MgPdF6 in R-3, temperature: 300 | r2SCAN | lattice thermal conductivity along the c axis at 300 K (BTE, r2SCAN): 13.00 W/m-K
monoclinic WO2 in P2_1/c | r²SCAN+U | V/N: 11 Å³ per atom; vs measured: volume 11.09 Å³/atom (diffraction)
CaB2O4 in P21 | HSE06 | computed direct band gap: 8.45 eV
CsTa6S8 in P-6 | PBEsol | incompressibility: 121 GPa
Sc2ZrN3 in Immm | r²SCAN+rVV10 | modulus of rigidity (G): 179 GPa | Young's modulus E: 429 GPa
In2S3 in R3m | r2SCAN | mass density: 4.37 g cm⁻³ | energy relative to the most stable decomposition products: 23 meV per atom | crystal binding energy relative to isolated atoms: 3.48 eV per atom; vs measured: In2S3 (I41/amd): cohesive energy 3.45 eV per atom (heats of formation); In2S3 (β, I41/amd): density 4.63 g/cm³ (300 K)
BeHfN2 in P3m1, (01-11) surface | r2SCAN (remark: may be polar) | E_surf: 1.4 J/m2
Zr3NiRuRhIn3 in P-6 | anisotropic Eliashberg theory in r²SCAN | Tc (anisotropic Eliashberg, r2SCAN): 5.4 K
Li3GeSb3Te7 in R3 | r2SCAN | incompressibility: 25 GPa
Mo2GeSiAs2 in Cm | r2SCAN | heat of formation: -0.2 eV per atom
Cu2MgZrO4 in P2/m | r2SCAN | electronic contribution to the dielectric constant from r2SCAN: 5.34
stannite Cu2CdSiTe4 | HSE06 | computed band gap: 1.3 eV